DFT results

SevenNet-l3i5 (machine-learned potential) predicts that CaCu2SiS4 (I-42m, tetragonal) (uniaxial strain ε = +0.8% along [100]) (remark: without LO-TO splitting) has a highest zone-center phonon frequency of 487 cm⁻¹.
DFT-HSE06 predicts that LaScO3 (lanthanum scandate) (P-6m2, hexagonal) has a theoretical band gap of 2.92 eV. When LaScO3 (Pnma) is measured, the band gap is 6.0 eV (onset of optical conductivity).